Measurements on MnCo2Si (Fm-3m) find a saturation moment per atom of 1.275 μB (L2_1 full Heusler). Heusler MnCo2Si was studied in r2SCAN meta-GGA, where its magnetic moment per atom equals 1.25 Bohr magnetons per atom.

As measured, Pt3Fe (Cu3Au type, Pm-3m) has an ordered moment of 3.3 μB (for Fe, 0 K, saturation moment). Within DFT-LDA, Pt3Fe (P4/mmm, tetragonal) is found to have a density of states within about 0.4 eV of the Fermi energy of 1.050 states/eV per atom and a largest on-site spin moment of 3.227 μB.

Within DFT (PBEsol), an ultrathin sheet of SrHfTe6 is found to have a density of states within about 0.2 eV of the Fermi energy of 0.360 states/eV per atom.

CaZn5 (P6/mmm, hexagonal) was studied in DFT-LDA, where its density of states within about 0.2 eV of the Fermi energy equals 0.319 states/eV per atom.

MoGeSi (P4mm) was studied in DFT-LDA, where its calculated band gap equals 0.00 eV.

Within PET-OMat-S (machine-learned potential), WPt6Al6 (Cm, monoclinic) ((001) in-plane biaxial strain of -2%) is found to have a mean atomic volume of 16.0 Å^3/atom.

MgCu3O4 (Amm2, orthorhombic) was studied in DFT (PBEsol) (remark: doubtful), where its formation energy per atom equals -0.97 eV per atom.

InGaBi2 (P4/mmm) (+3% biaxial strain in the (001) plane) was studied in DFT (PBE), where its length of lattice vector a equals 4.154 angstrom, its lattice constant c equals 6.721 angstrom, its ρ equals 8.626 g/cm^3, its mean nearest-neighbour (NN) spacing equals 3.317 angstrom, its shortest Bi nearest-neighbour distance equals 3.274 angstrom and its maximum first-shell bond length around bismuth equals 4.154 angstrom.

As measured, GaN (P63mc) has an electronic permittivity of 5.2 (wurtzite, averaged over three Cartesian directions) and a refractive index of 2.33 (wurtzite, visible range). hexagonal gallium mononitride was studied in DFT (PBEsol), where its average high-frequency dielectric constant equals 5.701, its static refractive index n(0) averaged over directions equals 2.388 and its birefringence (ne − no) equals 0.038.

Within optB88-vdW, WAl (P4/mmm, tetragonal) is found to have a formation energy per atom of 0.08 eV per atom.

Within DFT (PBEsol), Pd2IrPtGe4 (Pm, monoclinic) is found to have a ρ of 11.74 g/cm^3, a mean nearest-neighbour (NN) spacing of 2.465 angstrom, a length of lattice vector a of 5.656 angstrom, a b-axis lattice constant of 3.620 angstrom, a lattice constant c of 6.153 angstrom and a conventional unit cell angle β of 90.15 degrees.

WNb2 (P-3m1, trigonal) ((0001) in-plane biaxial strain of -0.5%) was studied in DFT (PBEsol) (remark: doubtful), where its average Fermi velocity equals 5.051 10⁵ m/s.

Within PBEsol+D3, Zn2SnGeN4 (Pc) (-1.5% biaxial strain in the (010) plane) is found to have a calculated direct band gap of 0.703 eV.

ordered Hf0.5Zr0.5NiSi2 (Pm, monoclinic) ((001) in-plane biaxial strain of +0.75%) was studied in DFT-LDA, where its calculated band gap equals 0.00 eV.

trinickel aluminide (Fm-3m, cubic) was studied in DFT (PBEsol), where its mean atomic volume equals 11.0 Å^3/atom.

Ti2WAl9 (P4/mmm, tetragonal) ([001] axis strained uniaxially by -0.8%) was studied in DFT (PBEsol), where its length of lattice vector a equals 3.971 angstrom, its lattice constant c equals 11.60 angstrom, its ρ equals 4.743 g/cm^3, its mean nearest-neighbour (NN) spacing equals 2.751 angstrom, its shortest Al nearest-neighbour distance equals 2.726 angstrom and its maximum first-shell bond length around aluminum equals 2.814 angstrom.

Within DFT (PBE), CuAu-ordered Al0.5Ga0.5As (P-4m2, tetragonal) is found to have a calculated direct band gap of 0.853 eV.

Within DFT-LDA, SnSi2O6 (C222, orthorhombic) is found to have a calculated band gap of 3.15 eV.

An ultrathin sheet of molybdenum(IV) telluride (+1% in-plane biaxial strain) was studied in DFT (PBE), where its me* equals 0.52 mₑ.

An ultrathin sheet of In2ScSbSe2Te4 was studied in DFT (PBE) (remark: doubtful), where its E_vac − E_CBM equals 5.24 eV.

In2CO (P4/mmm, tetragonal) ((001) in-plane biaxial strain of -1%) was studied in DFT (PBE) (remark: doubtful), where its density of states within about 0.2 eV of the Fermi energy equals 0.157 states/eV per atom.

rubidium hexafluoroantimonate (R-3, rhombohedral) (lattice fixed to that of RbAsF6) was studied in DFT (PBEsol), where its me* equals 0.83 mₑ.

Within revPBE, an ultrathin sheet of molybdenum(IV) selenide is found to have an E_vac − E_CBM of 3.99 eV.

Within DFT (PBE), TaCoSi (Pnma, orthorhombic) is found to have a length of lattice vector a of 6.216 angstrom, a b-axis lattice constant of 3.656 angstrom and a lattice constant c of 7.034 angstrom.

Within r2SCAN meta-GGA, ordered Mg0.25Zn0.75O (Amm2, orthorhombic) ([010] axis strained uniaxially by -2.4%) is found to have a strain energy of 2.563 meV atom⁻¹ and a uniaxial stress (+ tensile, − compressive) of -2.924 GPa.

Within r²SCAN+D3(BJ)-ATM, ordered W0.5Mo0.5Se2 (Pmmn, orthorhombic) ([010] axis strained uniaxially by +1%) is found to have a strain energy of 0.247 meV atom⁻¹ and a uniaxial stress (+ tensile, − compressive) of 0.376 GPa.

ordered Li3P0.5As0.5 (P-6m2, hexagonal) ((10-10) in-plane biaxial strain of +3%) was studied in DFT (PBE), where its mean atomic volume equals 16.3 Å^3/atom.

Experiment gives GaP (F-43m) a Knoop hardness of 9.27 GPa (300 K), a longitudinal speed of sound of 6.32 km/s (298 K), a transverse speed of sound of 3.75 km/s and a Debye temperature of 444 K (from elastic constants). Within GFN1-xTB (tight binding), cubic gallium monophosphide is found to have a Vickers hardness predicted by an empirical model of 5.935 GPa, a longitudinal acoustic velocity (polycrystalline average) of 5.710 km s⁻¹, a polycrystalline transverse sound velocity of 3.254 km s⁻¹ and a Debye temperature ΘD from the average sound velocity of 381.3 K.

Sc5AlN6 (P4/mmm, tetragonal) was studied in DFT (PBE) (remark: doubtful: the gap is so narrow that the bands may be crossed or inverted), where its calculated direct band gap equals 0.018 eV.

SrScIr4 (F-43m, cubic) ((001) in-plane biaxial strain of +3%) was studied in DFT (PBEsol), where its mean atomic volume equals 17.8 Å^3/atom.

Within PBE+D4, ordered In0.2Ga0.6Al0.2Sb (Imm2, orthorhombic) ((001) in-plane biaxial strain of +2.4%) is found to have an average in-plane stress (tensile positive) of 1.580 GPa.

Within DFT-LDA, ordered Sn0.5Ge0.5 (F-43m, cubic) is found to have a calculated band gap of 0.00 eV.